| compound | space group | method | remark | result | experiment |
|---|---|---|---|---|---|
| SnSeS | P63mc | r²SCAN+SOC | - | r2SCAN gap with the coupling 0.95 eV | SnSeS (alloy, P-3m1): band gap = 1.59 eV (nanostructure, diffuse reflectance) |
| triclinic CFeO$_5$ | P1, No. 1 | r²SCAN+U+rVV10 | - | elastic constant (C44) 20.3 GPa; elastic constant (C55) 31.9 GPa; elastic constant (C66) 47.7 GPa; elastic constant (C14) -1.2 GPa; elastic constant (C15) 7.7 GPa; elastic constant (C16) -2.5 GPa | - |
| tetragonal Ag$_3$Mg$_2$Y | P4/mmm, No. 123 | r2SCAN | - | absorption of a small sphere in water (400 to 700 nm) 31 μm²/μm³; absorption of a small sphere in water (700 to 1350 nm) 3.6 μm²/μm³ | - |
| orthorhombic O$_7$SbSc$_3$ | C222$_1$, No. 20 | r2SCAN | - | electron effective mass 1.90 m_e | - |
| PdPtGe2 | P-3m1 | r2SCAN | - | resistivity times mean free path along worst axis 14.2 ×10⁻¹⁶ Ω m² | - |
| Sr3Cu2Zn4 | C2/m | r2SCAN | - | states at the Fermi level per eV per atom of its element (Sr 4d) 0.88; states at the Fermi level per eV per atom of its element (Cu 3d) 0.075; states at the Fermi level per eV per atom of its element (Zn 3d) 0.007 | - |
| cubic MnNi$_7$ | Fm$\bar{3}$m, No. 225 | r2SCAN | metallic, and in good metals electrons carry most of the heat | electronic thermal conductivity by Wiedemann Franz at 300 K (PBEsol) 200 W/(m K); bulk over shear modulus 2.00; longitudinal sound speed 6.18 km/s; transverse sound speed 3.38 km/s; mean sound speed 3.77 km/s; Debye temperature 508 K; minimum lattice thermal conductivity 1.5 W/(m K) | - |
| tetragonal Au$_2$GaNb | P4/mmm, No. 123 | r2SCAN | - | states at the Fermi level 0.45 per eV per atom | - |